Calculations on CoGa2Te4 (I-4) with r²SCAN yield a net magnetic moment μ of 0.00 μB per atom.
With r²SCAN, we obtain for PtZr₆Mg₂ (P-62m) a mean atomic volume of 22.0 Å^3/atom.
Calculations on WNaAsO₆ (P312) with r²SCAN yield a calculated density of 5.62 g/cm3, an E_hull (compound itself excluded from the hull) of 79 meV atom⁻¹ and an atomisation energy per atom of 5.08 eV per atom.
Calculations on Sc3Co2ZnC3 (Cccm) with r²SCAN yield a calculated density of 4.89 g/cm3, an atomisation energy per atom of 5.41 eV per atom and an electronic density of states at the Fermi level N(EF) of 0.35 per eV per atom.
Calculations on GdFeO3-type MnBiO₃ with r²SCAN+U yield a maximum local magnetic moment of 3.41 μB, a saturation magnetisation μ_0M_s of 0.77 T and an energy gain of the FM state over the most stable alternative spin configuration of 12 meV per magnetic atom. Experiment gives MnBiO3 (monoclinic perovskite, C2) an ordered moment of 3.2 μB (for Mn, 20 K, neutron powder diffraction). Experiment gives MnBiO3 (phase not stated) a saturation moment per atom of 0.72 μB (bulk, low temperature, per perovskite unit cell).
Calculations on Na4OI2 (I4/mmm) with r²SCAN yield a B0 of 24 GPa. Measurements on it find a bulk modulus of 52 GPa (tetragonal).
Calculations on ZrB (P-6m2) (no spin) with GGA-PBE yield a calculated bandgap energy of 0.00 eV. When ZrB (cubic, Fm-3m) is measured, the band gap is 0 eV (a metal, no gap).
With HSE, we obtain for Li₅P₃O₄N₄ (P1) a calculated bandgap energy of 7.19 eV.
With r²SCAN+rVV10, we obtain for Rb2TlAuS2 (Cc) a B0 of 21 GPa.
Calculations on GdAgCs₂Br₆ (Fm-3m) with GGA-PBEsol yield a formation energy from the elements of -1.57 eV per atom.
With r²SCAN, we obtain for Au₃K₃As₂ (R-3m) a calculated density of 6.44 g/cm3, an E_hull (compound itself excluded from the hull) of -56 meV atom⁻¹ and an atomisation energy per atom of 2.89 eV per atom.
With r²SCAN+rVV10, we obtain for CuCoTe4 (P21/c) (remark: the crystal is unstable) an energy liberated on incorporation of O₂ of 4.23 eV per molecule.
With HSE, we obtain for NaCaYF6 (P3) a calculated bandgap energy of 9.82 eV.
With r²SCAN, we obtain for BeAc₂SiO₆ (Fm-3m) a calculated bandgap energy of 4.92 eV.
Calculations on Fe₃MnZr₂ (P6₃/mmc) with r²SCAN yield a maximum local magnetic moment of 3.05 μB, a saturation magnetisation μ_0M_s of 0.93 T, a magnitude of the spin polarization at the Fermi level of 3 % and an energy gain of the FM state over the most stable alternative spin configuration of 38 meV per magnetic atom.
Calculations on Ti₆BaS₈ (R-3) with GGA-PBE yield a mean atomic volume of 20.6 Å^3/atom.
Calculations on Ho3Mg3RhGa2H (Amm2) with r²SCAN yield a formation energy from the elements of -0.60 eV per atom.
Calculations on V2NiH6 (Immm) with r²SCAN yield a calculated density of 4.87 g/cm3, an E_hull (compound itself excluded from the hull) of 35 meV atom⁻¹, an atomisation energy per atom of 3.27 eV per atom and an electronic density of states at the Fermi level N(EF) of 0.22 per eV per atom.
Calculations on PbAu₃Rb₃Te (R3m) with r²SCAN+rVV10 yield a shear elastic modulus of 10 GPa and a Young's modulus (Y) of 26 GPa.
With HSE, we obtain for ordered Rb₀.₅Na₂.₅As (P3m1) a calculated minimum vertical gap between the valence and conduction bands of 0.44 eV.
Calculations on AlBeRh (P4/nmm) with r²SCAN yield a net magnetic moment μ of 0.00 μB per atom.
With r²SCAN+D4, we obtain for AsCl₃ (P2₁2₁2₁) a calculated density of 2.65 g/cm3 and an E_hull (compound itself excluded from the hull) of -167 meV atom⁻¹.
With HSE, we obtain for Ba3MnS5 (P63/m) an electronic band gap at the HSE06 level of 2.10 eV.
Calculations on spinel Cr₂HgO₄ with r²SCAN+U yield a maximum local magnetic moment of 2.50 μB, a saturation magnetisation μ_0M_s of 0.85 T and an energy gain of the FM state over the most stable alternative spin configuration of 3 meV per magnetic atom. Experiment gives it an ordered moment of 1.74 μB (for Cr, assuming a single magnetic phase, at a low temperature, by neutron diffraction, on a polycrystal).
With r²SCANh, we obtain for LiMgAs (F-43m) a formation energy from the elements of -0.92 eV per atom.
With r²SCAN+rVV10, we obtain for Ti₂NiN₃ (P-3m1) a net magnetic moment μ of 0.00 μB per atom.
Calculations on CrCuLiO₄ (I-4) with r²SCAN yield a formation energy from the elements of -1.71 eV per atom.
Calculations on LuLa₂Cl₉ (P321) with HSE yield a net magnetic moment μ of 0.00 μB per atom.
With HSE, we obtain for PbNiZr (F-43m) a calculated minimum vertical gap between the valence and conduction bands of 1.24 eV.
With r²SCAN, we obtain for ZrNbGe (I4/mmm) a B0 of 152 GPa.
Calculations on Cs2LaIO6 (Fm-3m) with GGA-PBE yield a calculated bandgap energy of 1.84 eV.
With HSE, we obtain for Sn₂Hf₅Te₃Se₉ (Cm) a calculated minimum vertical gap between the valence and conduction bands of 0.98 eV.